Simulation summary

According to PBE, CsCl-type VFe(110) (12.2 Å film) (remark: doubtful) has a net magnetic moment μ of 0.2 μ_B/atom.

At the PBEsol level, rock-salt lead selenide (No. 225) shows a length of lattice vector a of 6.106 Å, a mass density of 8.348 g/cm^3, an average distance from each atom to its closest neighbor of 3.053 Å and a mean separation ⟨d⟩ between selenium and its 6 closest neighbors of 3.053 Å. In the lab, PbSe (Fm-3m) shows a = 6.125 Å (cubic) and a density of 8.3 g/cm³ (rock salt, 300 K).

At the PET-OMat-S (machine-learned potential) level, monoclinic SnSi₂Ge₃ (No. 8) shows a θ_D^el of 341.3 K.

At the PET-OMat-S (machine-learned potential) level, rhombohedral CdSnSb₂(112̄0) (No. 160) (4.6 Å film) shows a specific surface energy of 0.3 J/m2.

According to PBEsol, rhombohedral Ni₂Al₅ (No. 166) has a length of lattice vector a of 2.814 Å and a c of 42.62 Å.

At the PBEsol level, monoclinic Ti₃GeO₈ (No. 3) shows a mean separation ⟨d⟩ between germanium and its 6 closest neighbors of 1.910 Å and a mean separation ⟨d⟩ between titanium and its 6 closest neighbors of 1.966 Å.

At the r²SCAN+D3(BJ) level, a neutral hafnium vacancy defect in trigonal HfNbS₄ (No. 164) (24-atom cell) shows an average outward relaxation of the first-neighbor shell around the defect of 0.028 Å and a largest atomic shift in the host crystal of 0.037 Å.

According to r2SCAN, chalcopyrite copper indium sulfide(110) (No. 122) (7.8 Å film) has a CBM depth below vacuum of 4.2 eV. Experiment gives CuInS2 (chalcopyrite, I-42d) an electron affinity of 4.04 eV.

At the PBEsol level, a lead-on-bismuth substitution in hexagonal BiTaN₂S (No. 187) (1 in 6) shows a substitution energy of 0.2 eV.

According to AM05, orthorhombic Pb₂HfTiO₆ (No. 25) has a computed largest energy gap near the Fermi level of 2.310 eV and a computed HOMO-LUMO gap of 2.310 eV.

According to SevenNet-0 (machine-learned potential), trigonal praseodymium(III) oxide (No. 164) has an average volume per atom of 16 Å³ per atom. In the lab, Pr2O3 (P321) shows a volume of 15.40 Å³/atom (diffraction).

At the PBE level, rock-salt sodium bromide(110) (No. 225) (6.3 Å film) shows a computed direct band gap of 3.453 eV. Experimentally, bulk NaBr (Fm-3m) has a band gap of 7.7 eV (single crystal).

According to PBE, a sheet of TiSnSe₂S₂ has a vacuum work function of 6.0 eV.

At the WC level, tetragonal RhCoAl₂ (No. 123) shows a net magnetic moment μ of 0.1 μ_B/atom.

At the MACE-MPA-0 (machine-learned potential) level, Li2GaAlO4 (C2221) shows a Voigt–Reuss–Hill shear modulus of 48.26 GPa and a polycrystalline Young's modulus (Hill) of 122.5 GPa.

According to PBEsol, TiMoC (P3m1) has an average volume per atom of 12 Å³ per atom.

According to PBEsol, Cd6Se3TeS2 (Cm) has a mass density of 5.466 g/cm^3, an average distance from each atom to its closest neighbor of 2.587 Å, a length of lattice vector a of 7.427 Å, a b-axis lattice constant of 12.88 Å, a c of 7.426 Å and a conventional unit-cell parameter β of 109.4 deg.

At the PBE level, monoclinic CuAl₆(100) (No. 12) (5.6 Å film) shows a computed bandgap energy of 0.0 eV.

According to r²SCAN+D3(BJ), a sheet of Bi3SbTe6 (Cm) (1 layer) has a formation energy per atom of -0.2 eV atom⁻¹.

At the LDA level, the (110) surface of CoNiAl2 (P4/mmm) (4.0 Å film) (remark: doubtful: it includes the strain energy of another functional's geometry) shows a specific surface energy of 2.4 J/m2.

According to LDA, monoclinic HfSnS₄ (No. 7) (remark: doubtful: it includes the strain energy of another functional's geometry) has a formation energy per atom of -1.0 eV atom⁻¹.

At the MACE-MPA-0 (machine-learned potential) level, the neutral bromine self-interstitial in CsCl-type cesium bromide (No. 221) (32-atom cell, Br-rich) shows a ΔE_f of 0.4 eV.

At the PBE level, a (10-10) film of zinc oxide (about 11 Å thick, with Cd for the outermost Zn) shows an average distance from each atom to its closest neighbor of 2.003 Å, a z_max − z_min of the atomic positions of 9.848 Å and a distance from a substituent to the closest unsubstituted atom of the slab of 2.115 Å.

According to rSCAN, zincblende magnesium selenide(110) (10.5 Å film) has a computed direct band gap of 3.357 eV. In the lab, bulk MgSe (zinc blende, F-43m) shows a band gap of 4.05 eV (300 K).

According to PBE, kesterite CZTS has a length of lattice vector a of 5.468 Å and a c of 10.94 Å. Experimentally, it has a = 5.43, c = 10.81 Å (tetragonal).

According to PBEsol, Sr2NiTeO6 (I4/m) (remark: not the ground state) has a length of lattice vector a of 5.514 Å and a c of 8.071 Å.

According to PBEsol, ScAlN2 (P4/mmm) has an average volume per atom of 10 Å³ per atom.

At the LAK level, CuPt-ordered InAlP₂(112̄0) (No. 160) (8.0 Å film) shows a VBM depth below vacuum of 5.9 eV.

At the PW91 level, the (10-11) surface of SrAl2Si2 (P-3m1) (9.7 Å film) shows a DOS near E_F (about ±0.2 eV) of 0.059 states/eV per atom.

According to PBE, tetragonal dizirconium silicide(101) (No. 140) (10.3 Å film) (remark: doubtful: it includes the strain energy of another functional's geometry) has a specific surface energy of 2.0 J/m2.

According to r2SCAN, the neutral selenium self-interstitial in orthorhombic sodium selenate (No. 70) (28-atom cell) has a computed largest energy gap near the Fermi level of 2.879 eV and a computed HOMO-LUMO gap of 2.879 eV.

At the LDA level, rhombohedral ScInAl₂O₆ (No. 146) shows a conduction-band effective mass of 0.44 m_0.